Q: What does DFT (r2SCAN) give for BaAu₂ in P6/mmm, hexagonal?
A: The volume is 28.4 Å³ per atom.
In experiments on it, the volume is 27.44 Å³/atom (diffraction).

Q: What does hybrid DFT (HSE06) give for InBSb2 in P-4m2 (+1.6% uniaxial strain along [001])?
A: The density of states within about 0.2 eV of the Fermi level is 0.042 states/eV per atom.

Q: What does MACE-MPA-0 (machine-learned potential) give for ZrAuIn₂ in P4/mmm, tetragonal (remark: without LO-TO splitting)?
A: The highest zone-center phonon is 180 cm⁻¹.

Task: estimate the MACE-MPA-0 (machine-learned potential) result for Ba₃Ti₂O₇ in Fmm2, orthorhombic.
Answer: volume 14.9 Å³ per atom

Task: estimate the WC result for Fe₃N₂ in I4/mmm, tetragonal (-0.75% [100] uniaxial strain) (remark: not the ground state).
Answer: density of states within about 0.4 eV of the Fermi level 1.177 states/eV per atom and largest spin moment on one atom 2.346 μB

Task: estimate the DFT (PBEsol) result for Cs₂NaAuO in P4/mmm, tetragonal.
Answer: bulk modulus 20 GPa

Q: What does DFT (PBEsol) give for SrCdNBr in R-3m?
A: The bulk modulus is 63 GPa.

Q: What does BEEF-vdW give for τ-MnAl in P4/mmm (-0.5% uniaxial strain along [100])?
A: The lowest optical phonon at the zone centre (negative if imaginary) is 282.8 cm⁻¹.